Computed values

Compound	Symmetry	Case	Theory	Remark	Result	observed
wolframite-type InVO4	P2/c	-1.5% biaxial strain in the (100) plane	optB86b-vdW	-	calculated E_g (direct) 1.702 eV	-
Ba2In	I4/mcm	-	DFT-PBEsol	-	E_f -0.28 eV/atom	-
cubic AlW	Fd-3m, No. 227	-	DFT-r2SCAN	-	mean atomic volume 15.0 A^3/atom	-
SnGeTiO6	P312	-	DFT-r2SCAN	-	mean atomic volume 10.5 A^3/atom	-
cubic In2NiPd	Fm-3m, No. 225	-	PET-OMat-S (machine-learned potential)	-	longitudinal sound velocity v_l (polycrystalline) 3.957 km s⁻¹; S-wave velocity of the polycrystalline material 1.780 km s⁻¹; Debye temperature Θ_D from the average sound velocity 232.8 K	-
Ir2RhAl3	Cmmm	-2% biaxial strain in the (001) plane	DFT-r2SCAN	-	E_strain 11.78 meV atom⁻¹; mean in-plane normal stress in the tension-positive convention -5.880 GPa	-
ZnSnF6	R-3	+3% biaxial strain in the (0001) plane	DFT-r2SCAN	-	mean atomic volume 13.9 A^3/atom	unstrained ZnSnF6 (R-3): volume 13.55 Å³/atom (diffraction)
tetragonal Na2KPO4	I-42m, No. 121	-	DFT-r2SCAN	-	E_f -2.43 eV/atom	-
tetragonal Li2Be2PBi	P4mm, No. 99	-	M06-2X	-	calculated E_g (direct) 3.116 eV	-
tetragonal Fe2SrS4	I4/m, No. 87	-	DFT-PBEsol	-	magnetic moment per atom 0.00 μB/atom	-
Mg3TiPd4	P4/mmm	-	DFT-HSE06	-	mean atomic volume 16.0 A^3/atom	-
tetragonal Al	I4/mmm, No. 139	-	DFT-PBEsol	-	mean atomic volume 16.7 A^3/atom	Al (Fm-3m): volume 16.60 Å³/atom (diffraction)
tetragonal Ge2ClF5	I4mm, No. 107	-	DFT-PBEsol	doubtful	c lattice constant 9.081 Å	-
tetragonal MnTa5	P4/mmm, No. 123	-	SevenNet-l3i5 (machine-learned potential)	-	second-order elastic constant C44 30.78 GPa; ν (Hill average) 0.421; longitudinal sound velocity v_l (polycrystalline) 4.106 km s⁻¹; S-wave velocity of the polycrystalline material 1.520 km s⁻¹; Debye temperature Θ_D from the average sound velocity 199.4 K	-
trigonal HgCd7Se8	P3m1, No. 156	at the lattice parameters of Cd7HgS8	DFT-r2SCAN	-	average nearest-neighbor distance 2.547 Å; ⟨d⟩ from the Se site to its 4 NNs 2.549 Å	-
Cr2NiPtN	P4/mmm	-	DFT-PBEsol	-	mean atomic volume 11.0 A^3/atom	-